Compound; Symmetry; Case; Method; Remark; Result; observed
Nd2NiO4; I4/mmm; P = 3 GPa; PBE; not the ground state; (V − V0)/V0 -1.882 %; -
ordered AlP0.75As0.25; R3m; uniaxially strained by -0.5% along [11-20]; PBEsol; -; "unit-cell edge length c 76.59 angstrom; mass per unit volume 2.725 g/cm3; mean nearest-neighbor separation 2.377 angstrom; minimum first-shell distance around Al 2.368 angstrom; largest Al–ligand distance in the first coordination shell 2.453 angstrom; mean strain normal to the load axis 0.131 %"; -
O5SnW; Pmn21; under biaxial strain of -4.5% in the (010) plane; PBE0@PBE; -; theoretical bandgap energy 3.6 eV; -
indium monosulfide; P-6m2; +3% equibiaxial strain in (0001), other strain components zero; LDA; -; "E_strain 15.19 meV atom⁻¹; direction-averaged in-plane stress σip (positive for tension) 3.036 GPa"; -
Pb4S5Sn; I4/mmm; P = 8 GPa; PBE; -; V/N 24 A^3/atom; -
HfZr2N3; C2/m; C2/m order with 50% unlike pairs; PET-OMAD-S (machine-learned potential); -; V/N 12 A^3/atom; -
ordered In0.75Ga0.25Te0.25Se0.75; P3m1; -; PBE+D3(BJ); -; ΔEf -0.4 eV/atom; -
ordered GaP0.2As0.8; R3m; under biaxial strain of +0.5% in the (0001) plane; PBEsol; -; "hole eff. mass (directional harmonic avg.) 0.092 m_0; E_strain 0.492 meV atom⁻¹; direction-averaged in-plane stress σip (positive for tension) 0.836 GPa"; -
WHf2MoS5Se3; Pm; -; r²SCAN+D3(BJ); -; V/N 21 A^3/atom; -
InAl3O6; R3; -; PBEsol; -; hole eff. mass (directional harmonic avg.) 2.112 m_0; -
CFKO3Sr; P-6m2; uniaxially strained by +1.5% along [0001]; PBEsol; -; "cell parameter a 5.226 angstrom; unit-cell edge length c 4.765 angstrom; mass per unit volume 3.030 g/cm3; mean nearest-neighbor separation 1.842 angstrom; minimum first-shell distance around Sr 2.383 angstrom; largest Sr–ligand distance in the first coordination shell 2.622 angstrom"; unstrained CFKO3Sr (P-6m2): a = 5.26, c = 4.696 Å
ordered In0.5Ga0.5Sb0.75P0.25; R3m; uniaxially strained by +4.5% along [11-20]; PBE; doubtful; E_strain 9.115 meV atom⁻¹; -
Fe3Ni3Se4; Cm; -; PBE; -; total magnetic moment per atom 0.9 μB/atom; -
Pb3S2Se; P31m; -; PET-OMat-S (machine-learned potential); -; V/N 34 A^3/atom; -
MoVS4; P-6m2; +1% biaxial strain in the (0001) plane, other dimensions held; r²SCAN; -; "electronic density of states near the Fermi level (within about 0.2 eV) 0.133 states/eV per atom; degree of spin polarisation around EF -55.58 %; maximum site-projected spin moment 0.994 μ_B"; -
Ga3AlAs4; P-4m2; -; r²SCAN; -; "transverse acoustic velocity vT in polycrystalline form 3.103 km s⁻¹; Debye temperature ΘD from the average sound velocity 361.2 K"; -
AgK5Se3; P-62m; under biaxial strain of -1.5% in the (0001) plane; PBE+D3(BJ); -; "E_strain 2.995 meV atom⁻¹; direction-averaged in-plane stress σip (positive for tension) -0.956 GPa"; -
lead bromide; P42/mnm; -; PBEsol; -; theoretical minimum direct energy gap 2.677 eV; PbBr2 (Pnma): band gap 4.23 eV (from exciton spectrum)
NaMgBO3; C2/c; +1% uniaxial strain along [100]; GLLB-SC; doubtful; hole eff. mass (directional harmonic avg.) 1.921 m_0; -
rhombohedral aluminum fluoride; -; -; PBEsol; -; "Hill shear modulus 60.80 GPa; VRH-averaged elastic modulus E 119.5 GPa; elastic stiffness c11 106.4 GPa; elastic stiffness c12 -42.42 GPa; elastic stiffness c13 27.97 GPa"; -
GeSi9; R3m; +3% biaxial strain in the (0001) plane, other dimensions held; LDA; -; average electron effective mass 0.28 m_0; -
AlNbAs2Br2; -; sheet; PBEsol; doubtful; ionisation energy 5.4 eV; -
CaCu5; P6/mmm; -; PBEsol; -; ΔEf -0.1 eV/atom; -
ordered Na0.5Li0.5Mn2S4; F-43m; under biaxial strain of +0.5% in the (110) plane; PBEsol; -; "maximum site-projected spin moment 2.511 μ_B; E_strain 0.215 meV atom⁻¹; direction-averaged in-plane stress σip (positive for tension) 0.444 GPa"; -
NbPtSe2Te2; P2/m; -; rev-vdW-DF2; -; electronic density of states near the Fermi level (within about 0.2 eV) 0.716 states/eV per atom; -
BRe3; Cmcm; -; AM05; -; V/N 12 A^3/atom; volume 12.21 Å³/atom (diffraction)
bismuth oxide; P-3m1; -; PBE+D3(BJ); -; hole eff. mass (directional harmonic avg.) 1.125 m_0; -
dinickel silicide; Fm-3m; -; PET-OMat-S (machine-learned potential); -; ΔEf -0.4 eV/atom; Ni2Si (anti-PbCl2 type, low-temperature form, Pnma): formation enthalpy -132 kJ/mol (298 K)
BiLi6Sb; R-3m; -; PBE; -; V/N 18 A^3/atom; -
Br2Cu3I; P-3m1; -; r²SCAN; without LO-TO splitting; highest optical phonon frequency at Γ 136 cm⁻¹; -
AgAu3O2; R-3m; under biaxial strain of -1.5% in the (0001) plane; PBEsol; -; V/N 17 A^3/atom; -
InGaAl8As10; Cm; +2% biaxial strain in the (100) plane; GFN1-xTB (tight binding); -; "E_strain 6.171 meV atom⁻¹; direction-averaged in-plane stress σip (positive for tension) 2.202 GPa"; -